CdZn2O3 (P21), Ni substituting for Zn (site 2 of 2), 1 in 8
functional: DFT-r2SCAN
lattice constant a: 3.364 Å
lattice constant b: 5.301 Å
lattice constant c: 8.976 Å
mean distance from the doped site to its 4 nearest neighbours: 1.974 Å
change in volume per atom: -0.203 %

trigonal ordered GaSe$_{0.75}$S$_{0.25}$ (P3m1), point defect Si$_{\mathrm{Ga}}$ (site 3 of 4), 1 of 16 replaced
functional: PBE+D3(BJ)
lattice constant a: 3.741 Å
lattice constant c: 15.72 Å
mean distance from the doped site to its 4 nearest neighbours: 2.392 Å
change in volume per atom: -0.647 %

orthorhombic magnesium zinc sulfide Mg$_2$ZnS$_3$ (Immm)
functional: DFT-PBE
lattice constant a: 3.670 Å
lattice constant b: 5.191 Å
lattice constant c: 10.99 Å

Na3VO4 (I-42m), under +2.4% of biaxial strain in the (001) plane
functional: DFT-PBEsol
lattice constant a: 5.119 Å
lattice constant c: 9.166 Å

rhombohedral ordered CoGe$_{0.25}$Si$_{0.75}$ (R3), point defect Mn$_{\mathrm{Co}}$ (next to 6 Co, 1 Ge and 6 Si), 1 of 16 replaced
functional: DFT-PBE
lattice constant a: 6.346 Å
lattice constant c: 7.835 Å
mean distance from the doped site to its 13 nearest neighbours: 2.578 Å
change in volume per atom: 0.546 %

rhombohedral aluminum telluride Al$_7$Te$_{10}$ (R32)
functional: DFT-PBEsol
lattice constant a: 14.41 Å
lattice constant c: 17.89 Å
experiment: a = 14.395, c = 17.932 Å (crystal structure determination)

monoclinic ordered Sn$_{1.5}$Ge$_{0.5}$SiN$_4$ (Pm)
functional: DFT-PBEsol
lattice constant a: 8.248 Å
lattice constant b: 3.179 Å
lattice constant c: 8.304 Å
β of the conventional cell: 118.7 °

trigonal silicon carbide (P3m1), point defect B$_{\mathrm{C}}$ (site 3 of 5), 5% B doping
functional: DFT-PBEsol
lattice constant a: 3.090 Å
lattice constant c: 12.71 Å
mean distance from the doped site to its 4 nearest neighbours: 1.948 Å
change in volume per atom: 1.081 %

tetragonal Bi$_2$OS$_2$ (P4/nmm)
functional: PBE+D3(BJ)
lattice constant a: 3.948 Å
lattice constant c: 13.84 Å
density: 7.668 g/cm³
mean distance to the nearest neighbour: 2.507 Å
mean spacing of the layers: 13.84 Å
experiment: a = 3.961, c = 13.808 Å (powder XRD)

ordered W$_{0.5}$Mo$_{0.5}$, (001) surface slab, t$_{film}$ ≈ 13 Å, surface ∥ parent {110}_cubic
functional: DFT-PBEsol
lattice constant a: 3.138 Å
lattice constant b: 4.443 Å
mean distance to the nearest neighbour: 2.670 Å
height between the outermost atoms: 11.01 Å

ScNbIr₆B (F4̄3m), tin atom occupying a niobium lattice site (SnNb), site fraction 1/4
functional: DFT-PBE
lattice constant a: 8.055 Å
mean distance from the doped site to its 12 nearest neighbours: 2.902 Å
change in volume per atom: 0.606 %

hexagonal CdCaPCl (P-6m2)
functional: DFT-PBE
lattice constant a: 4.635 Å
lattice constant c: 5.957 Å
density: 3.280 g/cm³
mean distance to the nearest neighbour: 2.676 Å
mean distance from P to its 5 nearest neighbours: 2.797 Å

orthorhombic titanium vanadium silicide TiVSi$_4$ (F222)
functional: DFT-r2SCAN
lattice constant a: 4.664 Å
lattice constant b: 8.086 Å
lattice constant c: 8.412 Å
density: 4.421 g/cm³
mean distance to the nearest neighbour: 2.486 Å
mean distance from Ti to its 10 nearest neighbours: 2.620 Å

Cd2Hg2SeTe3 (P3m1)
functional: DFT-PBEsol
lattice constant a: 4.536 Å
lattice constant c: 14.87 Å
density: 6.818 g/cm³
mean distance to the nearest neighbour: 2.755 Å
shortest distance between two atoms: 2.658 Å

rhombohedral manganese(II) sulfide (R-3m)
functional: DFT-PBEsol
lattice constant a: 3.573 Å
lattice constant c: 8.651 Å

monoclinic Cs$_4$NF (C2/m)
functional: DFT-PBE
lattice constant a: 16.29 Å
lattice constant b: 4.492 Å
lattice constant c: 7.579 Å
density: 3.438 g/cm³
mean distance to the nearest neighbour: 2.945 Å
β of the conventional cell: 100.4 °

trigonal NbWMo intermetallic (P3m1)
functional: DFT-PBEsol
lattice constant a: 4.488 Å
lattice constant c: 2.763 Å

hexagonal CaFCl (P6$_3$/mmc), point defect La$_{\mathrm{Ca}}$, 1 of 8 replaced
functional: DFT-r2SCAN
lattice constant a: 3.938 Å

orthorhombic Ni$_2$PClBr$_2$ (Pmm2)
functional: PBE+D3(BJ)
lattice constant a: 3.479 Å
lattice constant b: 4.704 Å
lattice constant c: 7.396 Å
density: 4.715 g/cm³
mean distance to the nearest neighbour: 2.341 Å
mean spacing of the layers: 7.396 Å

rhombohedral ordered In$_{0.5}$GaAl$_{0.5}$O$_3$ (R3), point defect Cd$_{\mathrm{In}}$, 1 of 4 replaced
functional: DFT-PBEsol
lattice constant a: 5.074 Å
lattice constant c: 13.61 Å
mean distance from the doped site to its 6 nearest neighbours: 2.253 Å
change in volume per atom: 0.357 %

orthorhombic titanium orthosilicate (Cmmm), point defect Ta$_{\mathrm{Ti}}$, 1 of 4 replaced
functional: DFT-PBE
lattice constant a: 6.358 Å
lattice constant b: 6.387 Å
lattice constant c: 2.815 Å
mean distance from the doped site to its 6 nearest neighbours: 1.988 Å
change in volume per atom: 1.756 %

zinc-blende gallium(III) phosphide (F-43m), point defect Sn$_{\mathrm{Ga}}$, 1 of 16 replaced
functional: DFT-PBE
lattice constant a: 5.547 Å
mean distance from the doped site to its 4 nearest neighbours: 2.557 Å
change in volume per atom: 2.386 %

trigonal CdHg$_2$SeTe$_2$ (P3m1), point defect N$_{\mathrm{Se}}$, 1 of 4 replaced
functional: DFT-r2SCAN
lattice constant a: 4.434 Å
lattice constant c: 11.12 Å
mean distance from the doped site to its 4 nearest neighbours: 2.206 Å
change in volume per atom: -5.200 %

Rb2Al2As2O7 (Imm2), N substituting for O (3-fold site), 14.3% N
functional: DFT-r2SCAN
lattice constant a: 5.455 Å
lattice constant b: 9.711 Å
lattice constant c: 9.016 Å
mean distance from the doped site to its 2 nearest neighbours: 1.840 Å
change in volume per atom: 2.459 %